Computed values

According to hybrid DFT (HSE06), RuSn2 [I4/mcm] has a C33 of 237.3 GPa, a C44 of 73.03 GPa, a Poisson's ratio (Hill) of 0.275, a longitudinal wave speed cL in a polycrystal of 4.978 km/s, a polycrystalline transverse sound velocity of 2.773 km/s and a Debye characteristic temperature from elastic data of 342.9 K.
At the DFT (r2SCAN) level, wurtzite manganese monotelluride (remark: not the ground state) shows a computed VBM–CBM gap of 0.56 eV. In experiments on MnTe (P63mc), the band gap is 2.5 eV (film, 100 nm, Tauc plot from transmittance and reflectance).
At the DFT (r2SCAN) level, a neutral S interstitial in MgScS2 [R-3m] (28-atom cell, from the pure elements) shows a defect formation energy of 1.76 eV.
According to HSE12, a (010) surface slab of RbCo3O6 (≈13-Å-thick layer with the outermost Co substituted by Rh, indices in the ordered crystal's lattice basis) has a maximum site-projected spin moment of 1.144 μB.
According to DFT (r2SCAN), In7P2As2Sb3 [I-4m2] has a cell parameter a of 4.419 Å and a c-axis lattice parameter of 43.62 Å.
According to HISS, CsCl-type TmAu [Pm-3m] has a near-Fermi-level density of states (DOS, window half-width ≈ 0.2 eV) of 2.879 states/eV per atom, a spin polarisation near the Fermi level of -83.99 % and a maximum site-projected spin moment of 1.552 μB.
According to DFT-PBEsol, N substituting for O (next to 1 Mg, 2 Sn and 1 Zn) in MgZn3Sn2O8 [C2/m] (1 in 16) has a total spin magnetic moment of the cell of 0.946 μB and a maximum site-projected spin moment of 0.472 μB.
According to BEEF-vdW, a neutral N interstitial in Au2Ag7InSn2 [P3m1] (48-atom cell, from the pure elements) (remark: doubtful: it includes the strain energy of another functional's geometry) has a defect formation energy of 2.39 eV.
According to optPBE-vdW, a (110) slab of Ga2SiSe [I-42d] (t_film = 6.0 Å) has an IP of 5.18 eV.
According to DFT-PBEsol, substitutional Fe on the Pt site (5-fold site) in Sr3Pt4Ga7 [P-1] (1/8 substitution) has a cell parameter a of 4.340 Å, a length of lattice vector b of 8.294 Å, a c-axis lattice parameter of 8.510 Å, an avg. dopant–NN distance (5 neighbors) of 2.475 Å and a relative change in volume per atom of -0.574 %.
According to vdW-DF, the (100) surface of Nb2Co2In [P4/mbm] (7.0 Å film) has a work function φ of 3.65 eV.
At the rVV10 level, a two-dimensional structure of ZrTi2Se6 [C2/m] (1 monolayer) shows a ΔHf of -1.04 eV per atom.
According to DFT (r2SCAN), substitutional Cl on the I site in SrFeO6I [P312] (1/6 substitution) (remark: not the ground state) has a cell parameter a of 5.159 Å, a c-axis lattice parameter of 5.334 Å, an avg. dopant–NN distance (6 neighbors) of 1.681 Å and a relative change in volume per atom of -1.946 %.
At the DFT (r2SCAN) level, a (001) slab of Ta4NbGe3 [I4/mcm] (t_film = 11.4 Å) shows a specific surface energy of 1.90 J m⁻².
According to hybrid DFT (HSE06), In6AlP5Sb2 [R3m] has a computed energy of the lowest unoccupied state relative to the highest occupied state of 0.192 eV.
At the hybrid DFT (HSE06) level, a neutral H vacancy (12-fold site) in Ba2CdH6 [I4/mmm] (45 atoms per supercell) shows a computed widest band gap in the vicinity of the Fermi level of 1.621 eV, a computed energy of the lowest unoccupied state relative to the highest occupied state of 0.468 eV, a total spin magnetic moment of the cell of 1 μB and a maximum site-projected spin moment of 0.036 μB.